Q: What does GGA-PBEsol give for Zr-site Bi in ZrN (P6₃/mmc) (1 in every 18 substituted)?
A: The density of states within about 0.4 eV of the Fermi level is 0.275 states/eV per atom.

Q: What does DFT-LDA give for the (001) surface of NiWO4 (P2/c) (9.7 Å film)?
A: The distance between the film's outermost nuclei is 8.868 Å.

Task: estimate the DFT-LDA result for a neutral vacancy on the N sublattice in rock-salt HfN (cell size N_atoms = 32).
Answer: density of states within about 0.4 eV of the Fermi level 0.317 states/eV per atom

Task: estimate the r²SCAN result for the (010) facet of ordered In₀.₇₅Ga₀.₂₅As₀.₅Sb₀.₅ (Cm) (film thickness 6.6 Å).
Answer: ionization energy 4.97 eV

Task: estimate the MACE-MPA-0 (machine-learned potential) result for the (112̄0) facet of LuLaCO (R3m) (film thickness 7.1 Å).
Answer: surface energy 1.15 J/m2

Task: estimate the MACE-MPA-0 (machine-learned potential) result for Fe₄CuCoO₈ (F4̄3m).
Answer: volume 11.3 Å³/atom

Q: What does PBE+D3(BJ) give for a neutral Se-on-Te antisite defect in ordered MoS₀.₅SeTe₀.₅ (P3m1) (cell size N_atoms = 24)?
A: The theoretical widest gap near the Fermi level is 0.421 eV and the theoretical gap between filled and empty levels is 0.421 eV.

Q: What does GGA-PBEsol give for the (001) facet of Al (film thickness 10.0 Å) (remark: doubtful)?
A: The density of states within about 0.2 eV of the Fermi level is 0.425 states/eV per atom.

Task: estimate the GGA-PBE result for a neutral Ta vacancy in ZrTaC2 (P4/mmm) (32-atom cell).
Answer: density of states within about 0.4 eV of the Fermi level 0.237 states/eV per atom

Task: estimate the SevenNet-l3i5 (machine-learned potential) result for BiGaCu₂ (P6̄m2).
Answer: bulk modulus 77 GPa

Q: What does MACE-MPA-0 (machine-learned potential) give for Bi substituting for Se in WMoSeTe3 (P3m1) (1 in 4) (remark: doubtful: it includes the strain energy of another functional's geometry)?
A: The substitution energy is 2.03 eV.

Task: estimate the GGA-PBEsol result for the (112̄0) facet of PtNi (R3̄m) (film thickness 4.0 Å).
Answer: net magnetic moment 0.68 μB/atom

Q: What does GGA-PBEsol give for the (110) surface of rutile SnO2 (P42/mnm) (10.1 Å film)?
A: The ionization energy is 7.31 eV.
As measured, SnO2 (rutile, P42/mnm) has an ionisation energy of 8.5 eV.

Task: estimate the GGA-PBEsol result for the (010) surface of Fe2Co (Fmmm) (4.0 Å film).
Answer: mean distance to the nearest neighbour 2.357 Å, distance between the film's outermost nuclei 1.944 Å and shortest distance between two atoms 2.287 Å

Task: estimate the GGA-PBE result for the (010) facet of AlIn₂PAs₂ (Cm) (film thickness 6.2 Å).
Answer: surface energy 0.61 J/m2

Q: What does DFT-LDA give for the (112̄0) facet of Ti₂CN (R3̄m) (film thickness 4.5 Å)?
A: The work function is 4.16 eV.

Q: What does RPBE give for the (100) facet of Ni₂Co₂Fe (C2/m) (film thickness 14.2 Å)?
A: The work function is 4.42 eV.

Q: What does GGA-PBEsol give for Au substituting for Sn in rock-salt SnS (Fm-3m) (1 in 16)?
A: The theoretical gap between filled and empty levels is 0.000 eV.

Task: estimate the GGA-PBE result for a (110) film of GaSb (thickness ~11 Å, As replacing the outermost Sb atoms).
Answer: mean distance to the nearest neighbour 2.591 Å, height between the outermost atoms 8.822 Å and distance from a replaced site to the nearest atom of the rest of the film 2.505 Å

Task: estimate the r2SCAN+D3(BJ) result for Hf4ZrSe10 (C2/m).
Answer: mean spacing of the layers 6.192 Å

Q: What does r²SCAN give for the (010) facet of ordered GeSe₀.₅Te₀.₅ (Cm) (film thickness 6.1 Å)?
A: The surface energy is 0.36 J/m2.

Task: estimate the GGA-PBEsol result for the (112̄0) facet of ordered Mg₀.₇₅Zn₀.₂₅Se (R3̄m) (film thickness 5.7 Å).
Answer: work function 4.60 eV

Q: What does GLLB-SC give for a sheet of ZnPS₃ (C2/m) (2-layer-thick film)?
A: The mean electron effective mass is 0.27 m_e.

Q: What does DFT-LDA give for Fe substituting for Ru (site 2 of 2) in OsRu3B8 (Amm2) (1 in 9)?
A: The lattice constant a is 4.592 Å, the lattice constant b is 5.653 Å, the lattice constant c is 7.979 Å, the mean distance from the doped site to its 8 nearest neighbours is 2.110 Å and the change in volume per atom is -1.156 %.